DFT results

DFT (PBE) predicts that SnSi3C2Ge2 (space group Cm) has a lattice constant a of 12.01 Å, a lattice constant b of 3.624 Å, a lattice constant c of 6.362 Å, a density of 4.519 g/cm³, a mean distance to the nearest neighbour of 2.087 Å and a β of the conventional cell of 98.83 °. DFT (PBE) gives HfWAl (space group P-6m2) a density of states at the Fermi level of 0.425 states/eV per atom and a mean Fermi velocity of 5.949 10⁵ m/s. hybrid DFT (HSE06) gives RbNaCuBr4 (space group I-4m2) a largest spin moment on one atom of 0.556 μB. DFT (PBEsol) gives CaMgOS (space group Cm) a mean electron effective mass of 0.36 m_e. DFT (PBE) gives Zr4Ni3As8 (space group P-4m2) a formation energy of -0.77 eV/atom. DFT (PBEsol) predicts that BeCd2HgTe4 (space group Pmm2) (remark: without LO-TO splitting) has a highest zone-center phonon frequency of 434 cm-1. DFT (PBE) predicts that GeSi3 (space group P3m1) (+2.4% biaxial strain in the (0001) plane) has a hole mass (harmonic mean over directions) of 0.167 m_e, an energy relative to the unstrained cell of 14.97 meV/atom and a mean in-plane stress, positive in tension of 4.504 GPa. DFT (PBE) gives GeSc2Se2Te2 (space group Imm2) (-3% uniaxial strain along [001], other dimensions held) a mean distance to the nearest neighbour of 2.690 Å, a shortest distance from Te to its first shell of neighbours of 2.805 Å and a longest distance from Te to its first shell of neighbours of 2.992 Å. DFT (PBE) predicts that Li2HgBi (space group F-43m) has a calculated band gap of 0.00 eV. DFT (LDA) gives AgMg3 (space group P63/mmc) (on the lattice of AgPb3) (remark: doubtful) a density of states within about 0.2 eV of the Fermi level of 0.405 states/eV per atom. mBJ predicts that SnHfSi2O8 (space group Cm) has a hole mass (harmonic mean over directions) of 2.761 m_e. In the lab, unstrained CoPt (P4/mmm) shows a net moment of 1.2 μB/atom. DFT (PBEsol) gives CoPt (space group P4/mmm) (on the lattice of PdPt) a net magnetic moment of 1.19 μB/atom.